Simulation summary

| Compound | Symmetry | System | Method | V/N [Å³/atom] | observed |
|---|---|---|---|---|---|
| ordered SrAgP0.5Sb0.5 | P-6m2 | at 0.5 GPa | HSE12 | 26 | - |
| gold vanadium sulfide AuVS2 | R-3m | at 20 GPa | r²SCAN | 15 | AuVS2 (P63/mmc) at ambient pressure: volume = 16.49 Å³/atom (diffraction) |
| iron niobium fluoride FeNbF6 | Fm-3m | antiferromagnetic order between adjacent (001) planes | PBEsol | 16 | FeNbF6 (R-3): volume = 14.92 Å³/atom (diffraction) |
| OsAsP | P2/m | - | r²SCAN | 16 | - |
| Ta5Nb4 intermetallic | Fmmm | - | HSE06 | 18 | - |
| MoPd2Cu intermetallic | Fmmm | - | MACE-MPA-0 (machine-learned potential) | 14 | - |
| indium gallium phosphide InGa6P7 | I-4m2 | +1% (110) biaxial strain | PBEsol | 21 | - |
| BeGa2Te4 | I-4 | +2% biaxial strain in the (001) plane | HSE06 | 29 | - |
| AuCu2GeTe4 | I-42m | - | r²SCAN | 27 | - |
| yttrium scandium telluride YScTe | P4/nmm | - | PBEsol | 24 | - |
| ZrSi3C4 | Amm2 | - | GFN1-xTB (tight binding) | 12 | - |
| tantalum osmium silver oxide TaOsAgO6 | P312 | +1% (0001) biaxial strain | PET-OMat-S (machine-learned potential) | 13 | - |
| cesium thallium rhodium fluoride Cs2TlRhF6 | Fm-3m | - | r²SCAN | 20 | - |
| C4H6Cl10Ge4 | P-1 | +0.5% uniaxial deformation along [010] | MACE-MPA-0+D3(BJ) (machine-learned potential) | 21 | - |
| Mg3Mn3Se2Te4 | P3m1 | - | PBEsol | 29 | - |
| Sc4PtPd2Zn intermetallic | R-3m | - | r²SCAN+rVV10 | 18 | - |